DFT results

(10-10) AuS surface (P6₃mc), d_slab = 9.9 Å
functional: LDA
work function φ: 5.9 eV

Ge₆S₃Se₂Te (P3m1)
functional: PBE
calculated largest gap near E_F: 0.278 eV
calculated E_LUMO − E_HOMO: 0.278 eV

Zr₂N (P4₂/mnm), phosphorus substituting for nitrogen, sublattice concentration 1/8
functional: PBEsol
substitution energy: 2.1 eV

(010) SrTaNO₂ surface (Pmc2₁), d_slab = 23.0 Å
functional: PBE
calculated E_gap: 1.4 eV
experimental value: bulk SrTaNO2 (tetragonal perovskite, I4/mcm): band gap 2.1 eV (powder, diffuse reflectance)

(11-20) BeSnAs₂ surface (R3m), d_slab = 6.0 Å
functional: PBE
work function φ: 5.2 eV

TiCrC₂ (R-3m)
functional: PBEsol
formation energy from the elements: -0.4 eV/atom

HfZr₂VSe₈ (C2/m)
functional: SevenNet-l3i5 (machine-learned potential)
remark: doubtful: it includes the strain energy of another functional's geometry
formation energy from the elements: -1.1 eV/atom

IrPt₂Ni₅Si₈ (Pm), neutral platinum-on-nickel antisite defect (site 4 of 5), 32-site supercell, all Δμ = 0 relative to the elemental phases
functional: SevenNet-l3i5 (machine-learned potential)
defect formation energy: -0.2 eV

(110) Mg₂ZnPd surface (Fm-3m), d_slab = 9.1 Å
functional: rev-vdW-DF2
remark: doubtful: it includes the strain energy of another functional's geometry
surface energy σ: 1.0 J/m²

(100) InCu₃O₂ surface (P2), d_slab = 4.6 Å
functional: PBE+U
remark: doubtful: it includes the strain energy of another functional's geometry
surface energy σ: 0.5 J/m²

InGaAl₄N₆ (Pm)
functional: PBE
calculated E_gap: 2.0 eV

Sr3P4 (Fdd2)
functional: PET-MAD-S 1.6+D3(BJ) (machine-learned potential)
formation energy from the elements: -1.2 eV/atom

3R-MoSSe
functional: HSE06
calculated E_gap: 1.2 eV
experimental value: MoSSe (P3m1): optical gap 1.78 eV (film, 1 layer, 0 K, photoluminescence of the neutral exciton)

2H-WS₂, 2D form, 2L
functional: rev-vdW-DF2
valence band maximum below the vacuum level: 5.6 eV
experimental value: WS2 (R3m): ionisation energy 5.74 eV (film, 1 layer)

nickeline (NiAs) (P63/mmc), (11-20) surface, 7.3 Å film
functional: revPBE
remark: doubtful: it includes the strain energy of another functional's geometry
surface energy σ: 0.7 J/m²

Rb₂AgInBr₅Cl (I4mm)
functional: revPBE+D3(BJ)
remark: doubtful: the cell and its end members may not have kept one structure
enthalpy of mixing ΔH_mix from the Fm-3m end members Rb₂AgInBr₆ and Rb₂AgInCl₆: 2.235 meV per atom

InGaO3 (P1)
functional: HSE06@PBE
calculated largest gap near E_F: 2.519 eV
calculated E_LUMO − E_HOMO: 2.519 eV
experimental value: InGaO3 (β-Ga2O3 type, C2/m): band gap 3.3 eV (approximate)

δ′-NbN (P6₃/mmc)
functional: PBE
density of states within about 0.2 eV of the Fermi energy: 0.197 states/eV per atom
average Fermi velocity: 4.831 10⁵ m/s

SnPb₂SeTe₂ (P-3m1)
functional: PET-OMAD-S (machine-learned potential)
average volume per atom: 31 Å³ per atom

Cd3ZnTeSe3 (R3m)
functional: PBE
harmonic average of the effective mass of holes over crystal directions: 0.157 mₑ
Hill-averaged shear modulus G_H: 16.45 GPa
isotropic Young's modulus in the Voigt–Reuss–Hill (VRH) scheme: 43.95 GPa
highest zone-center phonon frequency of the computed cell: 176.2 cm^-1
enthalpy of mixing ΔH_mix from the P-43m end members Cd₃ZnSe₄ and Cd₃ZnTe₄: 11.54 meV per atom
Poisson's ratio (Voigt–Reuss–Hill average): 0.336

SbAsI₆ (R3), 2D form, 2L
functional: PBE0@PBE
remark: doubtful
valence band maximum below the vacuum level: 6.8 eV

MgCdSn2O6 (R3)
functional: PBEsol
elastic tensor component C13: 84.45 GPa
elastic tensor component C33: 186.6 GPa
elastic tensor component C44: 48.90 GPa

SnCSi₄ (Cm)
functional: PET-OMat-S (machine-learned potential)
Hill-averaged shear modulus G_H: 40.33 GPa
isotropic Young's modulus in the Voigt–Reuss–Hill (VRH) scheme: 102.2 GPa
highest zone-center phonon frequency of the computed cell: 639.4 cm^-1
Poisson's ratio (Voigt–Reuss–Hill average): 0.268
empirically predicted hardness H_V: 6.090 GPa
aggregate compressional wave velocity V_P: 6.112 km s⁻¹

(11-20) AgSbTe₂ surface (R-3m), d_slab = 4.4 Å
functional: PBE
surface energy σ: 0.2 J/m²

Ge (I41/amd), neutral O interstitial, under +0.5% of biaxial strain in the (001) plane, 32-atom cell
functional: GFN1-xTB (tight binding)
remark: doubtful
density of states within about 0.4 eV of the Fermi energy: 0.054 states/eV per atom

Zr₂Ge₂PCl (P4mm), neutral chlorine-on-phosphorus antisite defect, 24-site supercell, all Δμ = 0 relative to the elemental phases
functional: LDA
remark: doubtful: it includes the strain energy of another functional's geometry
defect formation energy: -0.6 eV

Al₃In (I4/mmm), lead substituting for indium, sublattice concentration 1/9
functional: PBEsol
remark: doubtful
density of states within about 0.4 eV of the Fermi energy: 0.391 states/eV per atom

Au₂AgSn (P-6m2), arsenic substituting for tin, sublattice concentration 1/8
functional: LDA
substitution energy: 0.6 eV

Hf₄Se₃S₅ (Cm), 2D form, thickness 1 layer
functional: LDA
calculated minimum direct band gap: 0.714 eV

CdHgSeTe (Pmm2), neutral tellurium-on-mercury antisite defect, 32-atom supercell
functional: r2SCAN
mean radial displacement of the defect's first coordination shell (positive outward): 0.095 Å
greatest distance moved by any host atom: 0.454 Å

Ti₂Si₃C₅ (P3m1), indium substituting for titanium (site 2 of 2), sublattice concentration 1/6
functional: PBE
lattice parameter a: 3.186 Å
lattice parameter c: 13.42 Å
average bond length at the dopant site (4 nearest neighbors): 2.203 Å
change in cell volume per atom: 1.648 %

(010) GaAlN₂ surface (Cm), d_slab = 6.3 Å
functional: HSE06@PBE
calculated E_gap: 3.5 eV